Computed values

When Cd₄ZnTe₅ (R3m) (temperature: 600, bands: hse06, doping: 21) is calculated with Boltzmann transport at a constant relaxation time (r2SCAN's bands fitted to HSE06's, without spin-orbit coupling), the peak power factor with holes at 600 K for 10 fs is 28.1 μW/(cm K²), the peak power factor with holes at 600 K for 10 fs along the best axis is 31.8 μW/(cm K²) and the ratio of the best axis's peak power factor with holes at 600 K to the worst axis's at that doping is 1.5.
We ran Boltzmann equation in r2SCAN, with Sb's mass set to 31 on BaCdSbF (P4/nmm) (temperature: 300, mass of: Sb, mass: 31.0) and found that its share of the lattice thermal conductivity that is tunnelling between modes at 300 K by the Boltzmann equation in r2SCAN, with one element's mass changed is 4.62 %, its share of the heat-carrying phonons' scattering that is by four-phonon collisions at 300 K by the Boltzmann equation in r2SCAN, with one element's mass changed is 12.9 %, its free path beyond which half of the heat is carried at 300 K by the Boltzmann equation in r2SCAN, with one element's mass changed is 26.1 nm, its lattice thermal conductivity along a at 300 K by the Boltzmann equation in r2SCAN, with one element's mass changed is 3.32 W/(m K), its lattice thermal conductivity along b at 300 K by the Boltzmann equation in r2SCAN, with one element's mass changed is 3.32 W/(m K) and its lattice thermal conductivity along c at 300 K by the Boltzmann equation in r2SCAN, with one element's mass changed is 2.19 W/(m K).
Experimentally, SnGeS3 (P21/c) has a band gap of 2.23 eV. When SnGeS3 (P21/c) is calculated with HSE06, the computed band gap is 2.17 eV.
As measured, AlN (P63mc) has a thermal conductivity of 180 W/(m K) (ceramic, sintered) and a thermal conductivity of 260 W/(m K) (substrate ceramic). We ran r²SCAN on 2H-AlN and found that its lattice thermal conductivity along a at 300 K by the Boltzmann equation in r2SCAN is 341.69 W/(m K), its lattice thermal conductivity along b at 300 K by the Boltzmann equation in r2SCAN is 341.69 W/(m K), its lattice thermal conductivity along c at 300 K by the Boltzmann equation in r2SCAN is 308.55 W/(m K), its free path beyond which half of the heat is carried at 300 K by the Boltzmann equation in r2SCAN is 262.0 nm, its mean lattice thermal conductivity with one isotope of each element at 300 K by the Boltzmann equation in r2SCAN is 330.96 W/(m K) and its share of the heat-carrying phonons' scattering that is by four-phonon collisions at 300 K by the Boltzmann equation in r2SCAN is 2.0 %.